Computed values

Within optB88-vdW, Se1 Te7 W1 Zr3 (Pm) is found to have a cell volume per atom of 30 Å³/atom. In the lab, unstrained Cs2AgSbCl6 (Fm-3m) shows a volume of 30.32 Å³/atom (213 K, diffraction). Within DFT (PBE), cesium silver antimony chloride double perovskite (+3% biaxial strain in the (001) plane) is found to have a cell volume per atom of 33 Å³/atom. Au1 Cd1 Sb1 (P4/nmm) (at 1 GPa) was studied in DFT-LDA, where its cell volume per atom equals 23 Å³/atom. In experiments on unstrained Mn2V2O7 (C2/m), the volume is 12.85 Å³/atom (diffraction). Within r2SCAN meta-GGA, β-Mn2V2O7 (C2/m) (-1.5% uniaxial strain along [100]) is found to have a cell volume per atom of 12 Å³/atom. beta-lithium aluminide (+3% uniaxial strain along [001]) was studied in TPSS, where its cell volume per atom equals 16 Å³/atom. Within DFT (PBEsol), Mo1 Si1 W1 (P3m1) is found to have a cell volume per atom of 15 Å³/atom. Within DFT (PBE), Ca1 In1 (Pm$\bar{3}$m) is found to have a cell volume per atom of 29 Å³/atom. Within revPBE+D3(BJ), wurtzite beryllium selenide (P6$_{3}$mc) is found to have a cell volume per atom of 16 Å³/atom. BaSrRu2O6 (Amm2) was studied in DFT (PBEsol), where its cell volume per atom equals 12 Å³/atom. Within DFT-LDA, Co1 Cu3 (Fm$\bar{3}$m) (remark: doubtful) is found to have a cell volume per atom of 11 Å³/atom. Measurements on Na2CdSn (P63/mmc) find a volume of 27.25 Å³/atom (diffraction). Na2CdSn (P63/mmc) was studied in BLYP, where its cell volume per atom equals 30 Å³/atom. Experiment gives BeO (P63mc) a volume of 6.90 Å³/atom (diffraction). wurtzite BeO (P63mc) was studied in PET-OMat-S (machine-learned potential), where its cell volume per atom equals 7 Å³/atom. IrCo3 (Cmmm) was studied in DFT (PBEsol), where its cell volume per atom equals 11 Å³/atom. GaAlAsSb (R3m) (-0.8% biaxial strain in the (0001) plane) was studied in DFT (PBE), where its cell volume per atom equals 27 Å³/atom. Experimentally, K3ScV2O8 (P-3m1) has a volume of 15.36 Å³/atom (293 K, diffraction). glaserite-type K$_{3}$ScV$_{2}$O$_{8}$ was studied in PBE+U, where its cell volume per atom equals 16 Å³/atom. Within EAM (force field), MoSi2-type Au$_{2}$Al (I4/mmm) (at 4 GPa) is found to have a cell volume per atom of 17 Å³/atom.